First-principles data

compound  symmetry  system  method  remark  result  experiment
α-Sn  -  uniaxially strained by -1.6% along [001]  GGA-PBE  without LO-TO splitting  highest-frequency Γ mode without LO–TO splitting 175 cm⁻¹  Sn (alpha (diamond cubic), Fd-3m): highest zone-centre phonon 196.7 cm⁻¹ (film, 300 K, Raman mapping)
orthorhombic NbScPb2O6  Amm2  -  GGA-PBE  doubtful  conduction-band effective mass 0.90 mₑ  -
Eu3La2Ir3Al2  I213  -  PBE+U  -  largest local spin magnetic moment μ_spin 6.720 μ_B  -
rhombohedral ZnPb3Te4  R-3m  -  MACE-MPA-0 (machine-learned potential)  without LO-TO splitting  highest-frequency Γ mode without LO–TO splitting 127 cm⁻¹  -
orthorhombic AuScSTe  Pmm2  -  GGA-PBEsol  without LO-TO splitting  highest-frequency Γ mode without LO–TO splitting 349 cm⁻¹  -
HfTi2TaO8  Imm2  -  r2SCAN+rVV10  doubtful: it includes the strain energy of another functional's geometry  formation energy per atom -3.45 eV per atom  -
monoclinic WNbS4  Cm  -  GGA-PBEsol  -  D(E) averaged from about 0.2 eV below to about 0.2 eV above EF 0.451 states/eV per atom  -
monoclinic SnSi3CGe3  Pm  (001)-plane biaxial strain: +3%  GGA-PBEsol  -  calculated energy gap 0.00 eV  -
GeSiN2O  Cc  +3% biaxial strain in the (010) plane  PET-OMAD-S (machine-learned potential)  -  atomic volume 13.5 Å³/atom  -
rhombohedral Al2Ga3Sb5  R3m  -  r²SCAN  -  atomic volume 29.1 Å³/atom  -
rhombohedral FeMgO3  R-3  (0001)-plane biaxial strain: +1.5%  r2SCAN+rVV10  -  magnetization M 0.40 Bohr magnetons per atom  -
tetragonal AlScLa2O6  P4/mmm  -  r²SCAN  without LO-TO splitting  highest-frequency Γ mode without LO–TO splitting 757 cm⁻¹  -
monoclinic Ni2CoIrSi4  Pm  -  MACE-MPA-0 (machine-learned potential)  -  G_Hill 79.51 GPa; Young's modulus (Voigt–Reuss–Hill average) 206.7 GPa  -
Sn2GeSiO8  Cmm2  -  GGA-PBE  -  conduction-band effective mass 0.22 mₑ  -
trigonal InB5N2Sb4  P3m1  -  MS2  -  D(E) averaged from about 0.4 eV below to about 0.4 eV above EF 0.126 states/eV per atom  -
WC-type NbN  P-6m2  -  optB88-vdW  without LO-TO splitting  highest-frequency Γ mode without LO–TO splitting 537 cm⁻¹  -